DFT results

| compound | symmetry | case | functional | atomic volume [Å^3/atom] | lab value |
|---|---|---|---|---|---|
| γ''-iron mononitride | - | (001)-plane biaxial strain: +2.4% | DFT-r2SCAN | 9.5 | unstrained FeN (F-43m): volume 9.99 Å³/atom (diffraction) |
| ordered Hf₀.₅Ti₀.₅O₂ | No. 7 | under uniaxial strain of -1.5% in the [001] direction | DFT-r2SCAN | 10.6 | - |
| CdAl | R-3m | - | PET-MAD-S 1.6 (machine-learned potential) | 18.9 | - |
| ordered Ga₀.₅Al₀.₅As | No. 115 | (001)-plane biaxial strain: -4.5% | GFN1-xTB (tight binding) | 21.8 | - |
| Al5AsSb4 | R3m | -1% biaxial strain in the (0001) plane | PET-OMat-S (machine-learned potential) | 28.4 | - |
| YRu₃GaBi | No. 187 | - | SevenNet-l3i5 (machine-learned potential) | 19.2 | - |
| ZrGeSiO₆ | No. 3 | - | rigid-ion Morse (force field) | 19.0 | - |
| Cu₆SbAsSe₈ | No. 38 | - | optB88-vdW | 23.5 | - |